Crystal & Space group & Theory & Remark & Result & lab value \\
\hline
ZnBeTe2 & P-4m2 & a search for surface states (r2SCAN) & may differ on a face or cut of like energy & theoretical extent of unoccupied surface states into the band gap 0.13 eV; theoretical extension of filled surface states into the gap from the valence band edge 0.00 eV; theoretical total extent of surface states into the band gap 0.13 eV & - \\
Sn$_2$Nb$_2$O$_7$ & C2/m & r2SCANh & - & formation energy -2.3 eV/atom & - \\
K$_5$CuSb$_2$ & R-3m & HSE06 hybrid DFT & - & theoretical smallest direct gap 1.56 eV; theoretical band gap with SOC 1.24 eV & - \\
YCo$_9$Si$_4$ & I4/mcm & r2SCAN meta-GGA & - & theoretical energy gap 0.0 eV & band gap 0 eV (a metal, no gap) \\